First-principles data

monoclinic O₅Pb₂W (Cc); at 0 K, r2SCAN; largest clamped Pockels coefficient r 12.72 pm/V; clamped n³r in the best direction 211.7 pm/V; largest clamped n³r over the permittivity along the field 3.41 pm/V
Ba3Zn2As2O2 (C2/m); G0W0 from r2SCAN (with r2SCAN's spin-orbit coupling added); calculated least direct gap by G0W0 with spin-orbit coupling 1.65 eV; calculated excess of the least direct gap over the band gap by G0W0 with spin-orbit coupling 0.21 eV
FeIr5 (P4/mmm), double counting: fixed, kelvin: 600; PBEsol+DMFT at 600 K with a fixed double counting, paramagnetic; paramagnet's gap by DMFT 0.0 eV; mass enhancement by DMFT 1.9; electronic heat capacity coefficient γ by DMFT, per formula unit 31.0 mJ/(mol K²); paramagnet's largest lasting local moment along one axis by DMFT 1.6 μB; largest instantaneous local moment along one axis by DMFT 2.31 μB
tetragonal Au₂LaSi₂ (I4/mmm), element: Au; PBEsol, harmonic; root-mean-square displacement of Au along one axis at 298 K by PBEsol 0.095 Å
tetragonal ClMnNa₂Sb (P4/nmm); r2SCAN+rVV10; mean electron effective mass 2.59 electron masses
tetragonal Cu₃PS₄ (copper(I) tetrathiophosphate) (I4̄2m); DFT (r2SCAN); formation energy -0.36 eV per atom
LiTl2GaF6 (R-3m); DFT (r2SCAN); net magnetic moment 0.00 μB per atom
orthorhombic K₂NiP₂ (Cmcm); r2SCAN+rVV10; density 2.77 g/cm³; cohesive energy 3.35 eV/atom
monoclinic NaO₅PTi (Cc); GW (G0W0 from r2SCAN); calculated band gap 5.68 eV
orthorhombic AlGaN₂ (Pna2₁); DFT (r2SCAN); formation energy -1.14 eV per atom
trigonal Co₂Hf₃Ru (P3̄m1); DFT (r2SCAN); largest atomic moment 1.44 μB; magnetisation 0.25 T; size of the spin polarisation at Fermi level 65 %; lead of parallel spins over the best other order 56 meV per magnetic atom
orthorhombic HBO₂ (metaboric acid) (P2₁2₁2₁); r2SCAN+rVV10; volume 6.9 Å³ per atom [lab value: HBO2 (P21/c): volume 8.79 Å³/atom (183 K, diffraction)]
cubic AsPtSb (P2₁3); HSE06+D3; formation energy -0.65 eV per atom
orthorhombic BeCa₂Pt₂ (Immm); DFT (r2SCAN); density 8.15 g/cm³; energy above competing phases 15 meV/atom; cohesive energy 4.75 eV/atom; states at Fermi level 0.41 per eV per atom
CuGaTe2 (Pna21); r2SCAN+rVV10; density 6.00 g/cm³; energy above competing phases 10 meV/atom; cohesive energy 3.35 eV/atom [lab value: CuGaTe2 (I-42d): cohesive energy 3.239 eV per atom (heat of atomization); CuGaTe2 (chalcopyrite, I-42d): density 5.99 g/cm³]
tetragonal CoP₂Zr (P4/nmm); DFT (r2SCAN); formation energy -0.97 eV per atom